DFT results

crystal & space group & theory & bulk modulus [GPa] & experimental value \\
\hline
SrLa2IrO6 & P21/c & r2SCAN meta-GGA & 137 & - \\
Zr2GeAs & Cmcm & r2SCAN meta-GGA & 121 & - \\
Al16GeAs15 & I-43m & r2SCAN meta-GGA & 74 & - \\
Bi2O3 & Pbcn & r2SCAN meta-GGA & 32 & Bi2O3 (alpha, monoclinic, P21/c): bulk modulus 85.4 GPa (powder, 300 K, high-pressure synchrotron XRD) \\
BaRuO3 & Cmcm & r2SCAN meta-GGA & 144 & - \\
PbLa3Sb4Se4S8 & P1 & r2SCAN+rVV10 & 40 & - \\
Be3CdPo4 & I-42m & r2SCAN meta-GGA & 46 & - \\
Sn2Te3 & R-3m & DFT (PBEsol) & 46 & - \\